Simulation summary

Task: estimate the DFT (PBE) result for TiMoSi2 (space group Pmc21).
Answer: N(E) within ~0.2 eV of E_F 0.770 states/eV per atom

Q: What does WC give for a two-dimensional crystal of MoSSe (remark: doubtful)?
A: The electron affinity is 4.39 eV.

Q: What does MACE-MPA-0 (machine-learned potential) give for Ni₃Zn₃Sn₂ (space group Pmm2, No. 25) (+2% strain along the [001] axis, no transverse cell relaxation)?
A: The strain energy is 2.099 meV atom⁻¹ and the uniaxial normal stress (compression negative) is 2.129 GPa.

Task: estimate the DFT (PBEsol) result for ordered Ta₀.₅Nb₀.₅C (space group R-3m, No. 166).
Answer: elastic stiffness constant C13 213.6 GPa, elastic stiffness constant C33 565.3 GPa, elastic stiffness constant C44 265.3 GPa, Poisson's ratio (Hill) 0.228, longitudinal wave speed c_L in a polycrystal 7.460 km/s and transverse acoustic velocity v_T in polycrystalline form 4.431 km/s

Task: estimate the DFT (PBE) result for PbSi5C3Ge3 (space group P3m1).
Answer: N(E) within ~0.4 eV of E_F 0.112 states/eV per atom

Q: What does AM05 give for Sn2RuTaO6 (space group Pmm2)?
A: The N(E) within ~0.2 eV of E_F is 0.318 states/eV per atom, the spin polarization ratio near the Fermi energy is -26.47 % and the maximum site-projected spin moment is 0.542 Bohr magnetons.

Q: What does DFT (PBEsol) give for ordered LaTa₀.₅Nb₀.₅O₄ (space group P2, No. 3)?
A: The average volume per atom is 13.5 Å3/atom.

Task: estimate the DFT (r2SCAN) result for GdLuO3 (space group P3m1) (on the lattice of LaLuO3).
Answer: maximum site-projected spin moment 6.753 Bohr magnetons

Q: What does DFT (r2SCAN) give for Ru2FeSn (space group Fm-3m)?
A: The avg. Fermi velocity v_F is 4.578 10⁵ m/s and the maximum site-projected spin moment is 3.312 Bohr magnetons.
As measured, it has an ordered moment of 3.16 μB (for Fe, at 15 K, by neutron diffraction, on a powder).

Task: estimate the PET-OMat-S (machine-learned potential) result for GeSiN₂O (space group P2₁, No. 4) (biaxial ε_∥ = +2.4%, (001) plane).
Answer: average volume per atom 13.6 Å3/atom

Q: What does DFT (PBEsol) give for CoAgCuAl (space group I-4m2)?
A: The ΔH_f is 0.02 eV atom⁻¹.

Task: estimate the DFT (r2SCAN) result for a two-dimensional crystal of PbCl₂.
Answer: ionization energy 7.58 eV

Task: estimate the rigid-ion Morse (force field) result for Ba₂SrTi₃O₉ (space group P3m1, No. 156) (remark: doubtful).
Answer: bulk modulus B_0 164 GPa

Q: What does DFT (PBEsol) give for Hf₃SnO₈ (space group I-42m, No. 121)?
A: The density is 9.839 g/cm3, the average nearest-neighbor distance is 2.031 Å, the cell parameter a is 5.042 Å, the lattice parameter c is 10.39 Å and the avg. NN distance at the Sn site (4 neighbors) is 1.986 Å.

Q: What does r²SCAN+rVV10 give for HfSnSe₄ (space group P-3m1, No. 164)?
A: The elastic stiffness constant C33 is 30.22 GPa, the elastic stiffness constant C44 is 8.82 GPa and the Poisson's ratio (Hill) is 0.240.

Task: estimate the DFT (r2SCAN) result for Sc₂Ti₂O₇ (space group C2/m, No. 12) (biaxial ε_∥ = +0.75%, (010) plane).
Answer: strain energy 0.866 meV atom⁻¹ and mean in-plane normal stress in the tension-positive convention 1.667 GPa

Q: What does PET-OMat-S (machine-learned potential) give for RuNiSi2 (space group Pmn21)?
A: The average volume per atom is 13.0 Å3/atom.

Task: estimate the GW (G0W0 from PBEsol) result for Na₃NbSe₄ (space group I-43m, No. 217).
Answer: computed smallest direct gap 2.419 eV

Task: estimate the DFT (PBEsol) result for SbAlNP (space group P3m1, No. 156).
Answer: density 4.302 g/cm3, average nearest-neighbor distance 2.182 Å, cell parameter a 3.343 Å, lattice parameter c 15.45 Å and average distance from the Sb site to its first coordination shell 2.489 Å

Q: What does DFT (PBE) give for Nb₂Ni₃Ag (space group R-3m, No. 166)?
A: The average volume per atom is 14.3 Å3/atom.

Task: estimate the DFT (PBEsol) result for ordered SrHf₀.₅Ti₀.₅O₃ (space group P4/mmm, No. 123) (under biaxial strain of +4.5% in the (110) plane, other dimensions fixed).
Answer: electron band mass 0.73 m_e

Q: What does DFT (PBEsol) give for enargite Cu₃AsS₄ (biaxial ε_∥ = -0.75%, (001) plane)?
A: The cell parameter a is 7.278 Å, the lattice constant b is 6.315 Å, the lattice parameter c is 6.115 Å, the density is 4.653 g/cm3, the average nearest-neighbor distance is 2.241 Å and the shortest Cu–X distance (X in the first shell) is 2.237 Å.
Measurements on Cu3AsS4 (Pmn21) find a = 7.426, b = 6.452, c = 6.163 Å (diffraction, on the paper's own axes). Measurements on unstrained Cu3AsS4 (enargite, Pmn21) find a density of 4.45 g/cm³ (specific gravity).

Q: What does LAK give for AlNbO₄ (space group Pmn2₁, No. 31) (remark: doubtful: it includes the strain energy of another functional's geometry)?
A: The ΔH_f is -2.84 eV atom⁻¹.

Task: estimate the PET-OMat-S (machine-learned potential) result for HfZr₂N₃ (space group Immm, No. 71) (biaxial ε_∥ = +1%, (100) plane).
Answer: strain energy 3.169 meV atom⁻¹ and mean in-plane normal stress in the tension-positive convention 4.221 GPa

Task: estimate the DFT (PBE) result for MoReS₃Se (space group P3m1, No. 156) (biaxial ε_∥ = -1%, (0001) plane).
Answer: N(E) within ~0.2 eV of E_F 0.361 states/eV per atom

Q: What does PET-OMAD-S+D3(BJ) (machine-learned potential) give for Hf₂ZrS₆ (space group P-3m1, No. 164) (under biaxial strain of -2.25% in the (0001) plane, other dimensions fixed)?
A: The strain energy is 11.22 meV atom⁻¹ and the mean in-plane normal stress in the tension-positive convention is -4.074 GPa.

Q: What does DFT (PBE) give for Sc2GaAlO6 (space group R3) (remark: doubtful)?
A: The hole effective mass m_h* harmonically averaged over directions is 1.317 m_e.

Q: What does DFT (PBE) give for Hf5TaN6 (space group Amm2) (+1.6% biaxial strain in the (001) plane, other dimensions held) (remark: doubtful)?
A: The strain energy is 11.72 meV atom⁻¹.

Task: estimate the DFT (PBE) result for Hf2VSnSe8 (space group P-3m1) (+4.5% shear strain between [11-20] and [1-100]).
Answer: total magnetic moment per atom 0.09 μ_B/atom

Q: What does rev-vdW-DF2 give for WO2F2 (space group Pmc21) (-2% biaxial strain in the (100) plane)?
A: The perpendicular strain ε_⊥ along the (100) normal is 0.529 %.

Q: What does PET-OMAD-S (machine-learned potential) give for spinel ZnCo₂S₄ (biaxial ε_∥ = +1.2%, (110) plane)?
A: The average volume per atom is 15.4 Å3/atom.

Task: estimate the DFT (PBE) result for wurtzite CdS (space group P63mc) (+1.5% biaxial strain in the (0001) plane) (remark: doubtful).
Answer: total (electronic + ionic) dielectric constant 10.5
In experiments on unstrained CdS (P63mc), the static permittivity is 9.02 (single crystal, 300 K, component for shear acoustic mode).